DFT results

fluorite CaF2, uniaxially strained by -2% along [110]; SevenNet-l3i5 (machine-learned potential); volume per atom 14 Å³/atom [measured: unstrained CaF2 (Fm-3m): volume 13.59 Å³/atom (diffraction)]
TaNi2In (Fm-3m, #225); PET-OMat-S (machine-learned potential); B_0 179 GPa
alpha-YSF (P4/nmm, #129); PBEsol (remark: doubtful); static k value 16
hcp V (P63/mmc); r2SCAN; average DOS within approximately ±0.2 eV of the Fermi level 1.716 states/eV per atom; avg. Fermi velocity v_F 3.249 10⁵ m/s; total energy with respect to the body-centered cubic phase 266.9 meV per atom
stannite Cu2ZnSiTe4 (I-42m, #121); MGGAC; theoretical E_g 0.9 eV [measured: band gap 1.47 eV (stannite, 300 K, direct)]
La2In3AgS8 (Imm2, #44); HSE06; electron band mass 0.17 m_e
ZnNbCu4 (F-43m, #216); WC; average DOS within approximately ±0.2 eV of the Fermi level 0.846 states/eV per atom
BaSr2In4O9 (R32, #155); r2SCAN; volume per atom 15 Å³/atom